{"formula": "KMgSb", "sg": "P4/nmm, no. 129", "case": "-1.5% (001) biaxial strain", "xc": "PW91", "calculated minimum direct band gap [eV]": 1.475}
{"formula": "ordered Mg₀.₅Zn₀.₅S", "sg": "Cm, no. 8", "xc": "HSE06@PBE", "calculated minimum direct band gap [eV]": 3.928}
{"formula": "Cs₂Te", "sg": "Fm-3m, no. 225", "xc": "HSE06@PBE", "calculated minimum direct band gap [eV]": 3.160, "observed": "Cs2Te (Pnma): band gap = 3.3 eV"}
{"formula": "WZ AlAs", "case": "-3% (0001) biaxial strain", "xc": "DFT-PBE", "calculated minimum direct band gap [eV]": 1.786, "observed": "unstrained AlAs (F-43m): smallest direct gap = 2.9 eV (300 K)"}
{"formula": "Mn₂S₄Sn", "sg": "Cmmm, no. 65", "case": "ε_biax = +2.4% in the (001) plane, all other strains zero", "xc": "WC", "remark": "doubtful: the gap is so narrow that the bands may be crossed or inverted", "calculated minimum direct band gap [eV]": 0.555}
{"formula": "1T-Se₂Sn", "sg": "P-3m1, no. 164", "case": "[1-100], [11-20] shear strain component = +4.5%", "xc": "HSE06@PBE", "calculated minimum direct band gap [eV]": 1.456, "observed": "unstrained Se2Sn (CdI2 type (C6), P-3m1): smallest direct gap = 1.62 eV (direct transition, optical absorption)"}
{"formula": "K2SnGeCl6", "sg": "Pm", "xc": "HSE06@PBE", "calculated minimum direct band gap [eV]": 3.954}
{"formula": "Ge₂SbScTe₅", "sg": "P3m1, no. 156", "xc": "r2SCANh", "calculated minimum direct band gap [eV]": 0.722}
{"formula": "B₂NP", "sg": "R3m, no. 160", "xc": "DFT (r2SCAN)", "calculated minimum direct band gap [eV]": 1.504}
{"formula": "Ru2GeSi", "sg": "P21", "case": "+1.5% uniaxial strain along [100]", "xc": "DFT-PBEsol", "remark": "doubtful: the gap is so narrow that the bands may be crossed or inverted", "calculated minimum direct band gap [eV]": 0.262, "observed": "unstrained RuSi0.5Ge0.5 (alloy, P213): band gap = 0.2 eV (electrical transport)"}
{"formula": "CuAu-ordered GaAlN2", "sg": "P-4m2", "xc": "GW (G0W0@PBE)", "calculated minimum direct band gap [eV]": 4.306}
{"formula": "ordered Ge₁.₅Si₁.₅N₄", "sg": "P-6, no. 174", "case": "+1.6% (0001) biaxial strain", "xc": "LAK", "calculated minimum direct band gap [eV]": 3.812}